Calculated properties

We ran SevenNet-l3i5 (machine-learned potential) on rhombohedral RuLaBa2O6 (R-3, no. 148) (uniaxial [1-100] strain of -0.8%) and found that its volume is 16.1 Å³/atom. As measured, unstrained RuLaBa2O6 (P-1) has a volume of 15.59 Å³/atom (diffraction).

When orthorhombic TaGa2SbO8 (Cmmm, no. 65) (P = 3 GPa) is calculated with r2SCAN0, the calculated band gap is 4.64 eV.